First-principles data

[TM] Ba₂Lu₂Ag₂SeS₅ (No. 8): computed smallest direct gap = 1.080 eV
[DD-PBE0] YAl₂GaN₄ (No. 25): computed smallest direct gap = 3.906 eV
[hybrid DFT (HSE06)] Al₈NP₇ (No. 115): computed smallest direct gap = 1.695 eV
[B3LYP] In3AlSb4 (I-42m): computed smallest direct gap = 1.066 eV
[r2SCAN+D4] Rb4HClBr2 (P2/m), on the lattice of K4HClBr2: computed smallest direct gap = 4.581 eV
[HSE12+SOC] Al2SeSBr2 (P-1): computed smallest direct gap = 4.573 eV
[vdW-DF-C09] zinc-blende MgSe (F-43m): computed smallest direct gap = 2.745 eV; vs measured: band gap = 4.0 eV (zincblende)
[HSE12s] CaAg₂Se₂ (No. 164), with the lattice vectors of SrAg₂Se₂: computed smallest direct gap = 1.535 eV
[LAK] PbSiO₄ (No. 20) (remark: doubtful: it relaxed to a cell whose proportions differ from the given one's by over 8%): computed smallest direct gap = 1.943 eV
[LC-ωPBE] GeBiF5 (C2/c): computed smallest direct gap = 9.078 eV
[PBEsol+D3(BJ)] Li₂O (No. 136), biaxially strained by -3.6% in the (110) plane, cell otherwise fixed: computed smallest direct gap = 3.283 eV
[DFT (r2SCAN)] Na₂AlGaSe₄ (No. 121): computed smallest direct gap = 2.755 eV
[DD-r2SCANH] Mg3HgO4 (C2/m): computed smallest direct gap = 3.427 eV
[hybrid DFT (HSE06)] orthorhombic CsPbBr₃, -2.4% uniaxial strain parallel to [100]: computed smallest direct gap = 3.833 eV
[hybrid DFT (HSE06)] Zn₂Si₂PAs₃ (No. 5): computed smallest direct gap = 1.821 eV
[evGW0@r2SCAN] RbTlIn₂Cl₄ (No. 10): computed smallest direct gap = 3.816 eV
[DD-r2SCANH] ordered Ba₀.₂₅Sr₀.₇₅O (No. 65): computed smallest direct gap = 5.185 eV
[DFT (PBEsol)] B1 ZnO: computed smallest direct gap = 2.216 eV; vs measured: ZnO (hexagonal, P63mc): band gap = 3.3 eV
[hybrid DFT (HSE06)] CuPt-ordered Ga₀.₅Al₀.₅As, biaxially strained by +1.5% in the (0001) plane, cell otherwise fixed: computed smallest direct gap = 1.430 eV
[HISS+SOC] RbHgAlF₆ (No. 149): computed smallest direct gap = 6.141 eV, shear modulus (Hill average) = 12.14 GPa, Young's modulus (Hill average) = 32.45 GPa, elastic constant C11 = 76.19 GPa, elastic constant C12 = 52.66 GPa, elastic constant C13 = 17.03 GPa
[r2SCAN+rVV10] B₃As₂Sb (No. 44), +2.4% biaxial strain parallel to (010): computed smallest direct gap = 1.482 eV
[DD-PBE0] CdI2-type HfSe₂, -1.6% uniaxial strain parallel to [11̄00]: computed smallest direct gap = 1.869 eV; vs measured: unstrained HfSe2 (1T, P-3m1): smallest direct gap = 2.02 eV (reflectivity)
[hybrid DFT (HSE06)] Ga2Te5 (I4/m), -2.4% biaxial strain in the (001) plane: computed smallest direct gap = 1.508 eV; vs measured: Ga2Te5 (I4/m): smallest direct gap = 1.36 eV (film, optical absorption corrected for scattering)
[hybrid DFT (HSE06)] MgSnO₃ (No. 155): computed smallest direct gap = 4.200 eV
[HISS] In2GaAlSe4 (C2), +1.5% biaxial strain in the (001) plane: computed smallest direct gap = 2.472 eV
[MN15] beta-BeO, +2% strain along [110], no Poisson relaxation: computed smallest direct gap = 10.53 eV, energy relative to the unstrained cell = 3.054 meV/atom, uniaxial stress, positive in tension = 7.242 GPa; vs measured: unstrained BeO (wurtzite, P63mc): band gap = 10.5 eV (approximate value)
[HSE12] 1T-SnSe2 (P-3m1), +0.75% uniaxial strain along [1-100]: computed smallest direct gap = 2.114 eV; vs measured: unstrained SnSe2 (CdI2 type, P-3m1): smallest direct gap = 1.62 eV (single crystal, 300 K, forbidden direct transitions, optical absorption edge)
[r2SCAN+SOC] K₂SICl₃Br₂ (No. 42): computed smallest direct gap = 1.665 eV
[mBJ] HgS (No. 186): computed smallest direct gap = 0.665 eV; vs measured: HgS (α (cinnabar, hexagonal), P3121): band gap = 2.0 eV
[DFT (LDA)] InGa₂P₂Sb (No. 44), -2.25% uniaxial strain parallel to [010]: computed smallest direct gap = 0.220 eV
[HISS] pyrite-type PtSb₂ (No. 205) (remark: doubtful): computed smallest direct gap = 0.515 eV; vs measured: smallest direct gap = 0.4 eV
[DD-RSH-CAM] LaNaOSe (No. 129): computed smallest direct gap = 4.333 eV